DFT results

Q: What does HSE06 give for In₄Al₃NP₆ [R3m, no. 160]?
A: The computed E_g (direct) is 0.414 eV and the hole effective mass (harmonic mean over directions) is 0.293 m_e.

Q: What does PET-OMat-S (machine-learned potential) give for MgFeF₆ [R3̄, no. 148]?
A: The mean atomic volume is 13 Å^3/atom.

Task: estimate the MS-B86bl result for Lu2N [P-3m1].
Answer: mean atomic volume 19 Å^3/atom

Q: What does LDA give for AgSnBi [F4̄3m, no. 216]?
A: The second-order elastic constant C44 is 3.79 GPa, the VRH Poisson's ratio is 0.449, the polycrystalline longitudinal sound velocity is 2.959 km s⁻¹, the transverse acoustic velocity v_T in polycrystalline form is 0.901 km s⁻¹ and the Θ_D (elastic) is 103.3 K.

Q: What does HSE06 give for La₂Ag₄ZnIn₃ [Amm2, no. 38] (under +4.5% shear between [100] and [010])?
A: The computed energy gap is 0.0 eV.

Task: estimate the r2SCAN result for Sb₃AsN₄O₄ [P1, no. 1].
Answer: hole effective mass (harmonic mean over directions) 2.473 m_e, highest phonon frequency at q = 0 for the cell used in the calculation 932.0 cm^-1 and excess enthalpy over a mechanical mixture of Cc SbNO and Cc AsNO -0.604 meV per atom

Q: What does PET-OMAD-S (machine-learned potential) give for Mg₂AuAg [P4/mmm, no. 123]?
A: The B_0 is 77 GPa.

Task: estimate the PBEsol result for LuScTa₂O₈ [P2, no. 3].
Answer: ΔH_f -3.3 eV per atom

Task: estimate the HSE06 result for orthorhombic AgCNS [Pnnm] (-1% biaxial strain in the (001) plane).
Answer: computed energy gap 3.5 eV
Experimentally, AgCNS (C2/c) has a band gap of 3.4 eV (powder, nanostructure, diffuse reflectance).

Task: estimate the PBEsol result for Rb₂Ag₂TiSe₄ [C222, no. 21].
Answer: static dielectric constant 10

Task: estimate the r2SCAN+D3(BJ) result for C₃BrN [P2₁/m, no. 11] (at p = 2 GPa).
Answer: lowest zone-center optical phonon frequency (negative if imaginary) 54.57 cm^-1

Q: What does r2SCAN+SOC give for Zn₂Al₃ [R3̄m, no. 166]?
A: The mean atomic volume is 15 Å^3/atom.

Task: estimate the HSE06 result for Ga₂AlBSb₄ [P4̄2m, no. 111].
Answer: ΔH_f 0.0 eV per atom

Task: estimate the optB86b-vdW result for Y₆AlGaN₂ [Fm3̄m, no. 225].
Answer: density of states within about 0.4 eV of the Fermi energy 0.382 states/eV per atom, Voigt–Reuss–Hill shear modulus 69.43 GPa, VRH Young's modulus 167.0 GPa, excess enthalpy over a mechanical mixture of Pm3̄m Y₃GaN and Pm3̄m Y₃AlN 0.340 meV per atom, VRH Poisson's ratio 0.203 and polycrystalline longitudinal sound velocity 6.007 km s⁻¹

Q: What does HSE06 give for Li3NbV2Co3Al3 [Imm2]?
A: The mean separation ⟨d⟩ between vanadium and its 8 closest neighbors is 2.474 Å.

Task: estimate the HSE06 result for MgHg₃SeTe₃ [R3m, no. 160] (lattice parameters set to MgCd₃SeTe₃ values).
Answer: computed E_g (direct) 0.434 eV